Simulation summary

MgCN2 (R-3m); r2SCAN meta-GGA; density: 2.472 g/cc; avg. NN distance r_NN: 1.467 Å; lattice parameter along the a axis: 3.255 Å; unit-cell edge length c: 14.13 Å; avg. NN distance at the Mg site (6 neighbors): 2.193 Å [lab value: a = 3.273, c = 14.128 Å (powder X-ray diffraction)]
WTiGe2 (P4mm, No. 99); GGA-PBEsol; density: 10.26 g/cc; avg. NN distance r_NN: 2.667 Å; lattice parameter along the a axis: 3.367 Å; unit-cell edge length c: 5.382 Å; avg. NN distance at the W site (10 neighbors): 2.720 Å
D022 Al3Ta (I4/mmm, No. 139); GGA-PBEsol; density: 6.979 g/cc; avg. NN distance r_NN: 2.708 Å; lattice parameter along the a axis: 3.829 Å; unit-cell edge length c: 8.499 Å; avg. NN distance at the Ta site (12 neighbors): 2.809 Å [lab value: density 7.02 g/cm³ (298 K), a = 3.839, c = 8.535 Å (D022)]
3C-SiC, ε_[110] = -2.4%, uniaxial; GGA-PBEsol; density: 3.258 g/cc; avg. NN distance r_NN: 1.872 Å; minimum distance from Si to its nearest neighbors: 1.872 Å; maximum first-shell bond length around silicon: 1.887 Å; mean strain normal to the load axis: 0.375 % [lab value: unstrained SiC (β (3C), F-43m): density 3.21 g/cm³ (293 K)]